Calculated properties

MACE-MPA-0 (machine-learned potential) run on NaFeF3 (Cmcm, orthorhombic), biaxially strained by +1.5% in the (010) plane finished: volume = 13 Å³/atom [measured: unstrained NaFeF3 (Cmcm): volume = 11.95 Å³/atom (300 K, diffraction)]
DFT-PBE run on InScO3 (R32) finished: volume = 13 Å³/atom
rSCAN run on CoPdGe2 (Pmn21, orthorhombic), +3% uniaxial strain parallel to [100] finished: volume = 15 Å³/atom
DFT-PBE run on HfZrC2 (P4/mmm, tetragonal), +1% uniaxial strain parallel to [001] finished: volume = 13 Å³/atom
DFT-PBEsol run on Ni4Cd3Ge3 (P2/m, monoclinic) finished: volume = 15 Å³/atom
SevenNet-l3i5 (machine-learned potential) run on Zn5S4Te (I-4m2) finished: volume = 22 Å³/atom
DFT-PBE run on Y2Sc3Ga2N7 (Imm2, orthorhombic) finished: volume = 12 Å³/atom
SevenNet-l3i5 (machine-learned potential) run on ZnSnPAs (I212121, orthorhombic), +1.5% uniaxial strain parallel to [001] finished: volume = 25 Å³/atom
vdW-DF-cx run on GeSe2 (P-3m1, trigonal) finished: volume = 23 Å³/atom
MACE-MPA-0 (machine-learned potential) run on TaNbO4 (Cmmm, orthorhombic), at p = 2.5 GPa finished: volume = 12 Å³/atom
DFT-PBE run on Ba2ScTaO6 (P4/mmm, tetragonal) finished: volume = 14 Å³/atom
DFT-PBEsol run on zinc-blende GaSb (F-43m), at 2 GPa finished: volume = 28 Å³/atom